According to LDA, In2SeS(110) (space group #31) (11.4 Å film) has an electron affinity χ of 5.04 eV.
According to r²SCAN, Si_In in InAl5As3Sb3 (space group #156) (1 in 4) has a calculated width of the largest electronic gap close to EF of 0.314 eV and a calculated HOMO-LUMO energy gap ΔEHL of 0.000 eV.
At the HSEsol level, the (110) surface of RuO2 (space group P42/mnm) (6.3 Å film) shows a density of electronic states g(E) within roughly 0.2 eV on either side of the Fermi level of 0.492 states/eV per atom.
According to PET-OMat-S (machine-learned potential), Fe6CrMo2Mn3 (space group #71) has a speed of sound (shear waves, polycrystal) of 2.947 km s⁻¹ and an elastic-constant Debye temperature TD of 428.2 K.
According to r²SCAN, CsY2TlSe4 (space group #187) has a calculated minimum direct band gap of 2.726 eV.
At the HSE level, CoCu8 (space group #139) shows a net magnetic moment μ of 0.21 μB/atom.
At the GGA-PBEsol level, S_N in Zr3AlN (space group #63) (1 in 6) shows a density of electronic states g(E) within roughly 0.4 eV on either side of the Fermi level of 0.600 states/eV per atom.
At the SOGGA11 level, CrMn2SbO6 (space group #14) (remark: not the ground state) shows a largest atomic spin magnetic moment of 4.520 μ_B. When CrMn2SbO6 (P21/c) is measured, the ordered moment is 4.8 μB (for Mn, 2 K, neutron powder diffraction).
According to HSE, Fe3CoPt4(110) (space group #123) (7.6 Å film) (remark: doubtful: the cells may be in different spin or electronic states, so their differences needn't come from the stated change) has an electron work function of 4.62 eV.
At the HSE level, a neutral Ge-on-Sc antisite (site 3 of 3) in Sc5GeSe5 (space group P-1) (33-atom cell, from the pure elements) (remark: doubtful: it includes the strain energy of another functional's geometry) shows an E_f of 3.87 eV.
According to GGA-PBEsol, Br_Se in Hf4SnC2Se (space group #187) (1 in 4) has a density of electronic states g(E) within roughly 0.4 eV on either side of the Fermi level of 0.298 states/eV per atom.
At the GGA-PBEsol level, Sb_Se in MgCd3Se4 (space group #215) (1 in 16) shows a substitution energy of 2.58 eV.
According to optPBE-vdW, Cs2K2NiO4 (space group #8) (remark: doubtful: it includes the strain energy of another functional's geometry) has a formation energy of -1.24 eV/atom.
At the PBEsol+DMFT level, Cu_Co in TiMnCo4 (space group #216) (1 in 16) shows a maximum PM-phase persistent d-shell moment of 3.668 μ_B and a maximum equal-time d-shell moment of 3.803 μ_B.
At the GGA-PBEsol level, La7Pt28Al20Sn (space group #148) shows a density of electronic states g(E) within roughly 0.4 eV on either side of the Fermi level of 0.312 states/eV per atom.
At the GGA-PBEsol level, the (101) surface of YCu4Zn2 (space group I4/mmm) (11.6 Å film) shows a density of electronic states g(E) within roughly 0.2 eV on either side of the Fermi level of 0.508 states/eV per atom.
According to r2SCAN+SOC, V_Y⁰ (site 1 of 2) in YAgAl (space group #187) (36-atom cell) (remark: doubtful: a label or description may not fit the structure that was computed) has a density of electronic states g(E) within roughly 0.4 eV on either side of the Fermi level of 0.523 states/eV per atom.
At the rVV10 level, P_Se (site 3 of 4) in Hf3TiSe4Te4 (space group #156) (1 in 12) shows a substitution energy of 1.19 eV.
At the TM level, Pd2AsSe(001) (space group #14) (8.5 Å film) shows a density of electronic states g(E) within roughly 0.2 eV on either side of the Fermi level of 0.463 states/eV per atom.
According to r²SCAN, Ti6MoCo5 (space group #12) (remark: doubtful: the cells may be in different spin or electronic states, so their differences needn't come from the stated change) has a density of electronic states g(E) within roughly 0.4 eV on either side of the Fermi level of 0.925 states/eV per atom.
At the HSE level, Ba4SiCl4(110) (space group #12) (13.2 Å film) shows an E_vac − E_VBM of 2.86 eV.
At the HSE level, ZrCuGe (space group #62) shows a calculated energy band gap of 0.00 eV.
At the r2SCAN+SOC level, Cu_Al⁰ in YCu3Al2 (space group #191) (36-atom cell) shows a density of electronic states g(E) within roughly 0.4 eV on either side of the Fermi level of 0.434 states/eV per atom.
According to r2SCAN+SOC, Au substituting for Cu in NiCuAl2 (space group Fm-3m) (1 in 8) (remark: doubtful: it includes the strain energy of another functional's geometry) has a substitution energy of 0.27 eV.